{"compound": "TiTa2C3", "space_group": "P-3m1, #164", "system": "(10-10) surface, film thickness 10.8 Å", "method": "WC", "work function [eV]": 4.11}
{"compound": "C54 TiSi2", "space_group": "Fddd, #70", "system": "(001) surface, film thickness 8.6 Å", "method": "PBE", "work function [eV]": 3.68, "lab value": "TiSi2 (Fddd): work function = 4 eV"}
{"compound": "WC-type MoN", "space_group": "P-6m2, #187", "system": "(11-20) surface, film thickness 5.7 Å", "method": "PBEsol", "work function [eV]": 4.42, "lab value": "MoN (phase not stated): work function = 5.33 eV (capacitor top electrode material)"}
{"compound": "Au2Ba", "space_group": "P6/mmm, #191", "system": "(11-20) surface, film thickness 9.6 Å", "method": "r2SCAN", "work function [eV]": 3.06}
{"compound": "CoNiSi4", "space_group": "R-3m", "system": "(11-20) surface, 7.5 Å film", "method": "rev-vdW-DF2", "work function [eV]": 5.12}
{"compound": "TiSi", "space_group": "Cmmm", "system": "(100) surface, 14.5 Å film", "method": "RPBE", "work function [eV]": 3.72}
{"compound": "W6Ta", "space_group": "C2/m, #12", "system": "(001) surface, film thickness 7.0 Å", "method": "r2SCAN", "work function [eV]": 4.05}
{"compound": "MnP-type NiSi", "system": "(001) surface, film thickness 11.0 Å", "method": "revPBE", "work function [eV]": 4.30, "lab value": "NiSi (Pnma): work function = 4.82 eV"}
{"compound": "PdSi", "space_group": "P213, #198", "system": "(001) surface, film thickness 4.9 Å", "method": "PBEsol", "work function [eV]": 4.73}
{"compound": "AlSc4N5", "space_group": "C2/m, #12", "system": "(100) surface, film thickness 13.5 Å", "method": "optB88-vdW", "work function [eV]": 3.00}
{"compound": "ZrC", "system": "film with its surfaces parallel to the (001) planes, slab thickness of about 9 Å", "method": "RPBE", "work function [eV]": 3.53}
{"compound": "Mn", "space_group": "Fm-3m, #225", "system": "(110) surface, film thickness 13.5 Å", "method": "r2SCAN", "remark": "doubtful", "work function [eV]": 4.44, "lab value": "Mn (I-43m): work function = 3.95 eV (mean of literature values)"}
{"compound": "Fe", "space_group": "Im-3m", "system": "(111) surface, 12.7 Å film", "method": "WC", "work function [eV]": 4.29, "lab value": "work function = 4.81 eV ((111) face)"}
{"compound": "Zr2Hf2Te5Se3", "system": "freestanding sheet", "method": "HSE06", "remark": "doubtful: this k-mesh is coarse for a metal", "work function [eV]": 4.87}
{"compound": "BiIn", "system": "film with its surfaces parallel to the (100) planes, approx. thickness 12 Å, Sb instead of the outermost Bi", "method": "rSCAN", "work function [eV]": 4.36}
{"compound": "MoIrO5", "space_group": "Amm2, #38", "system": "(010) surface, film thickness 5.9 Å", "method": "r2SCAN", "work function [eV]": 5.63}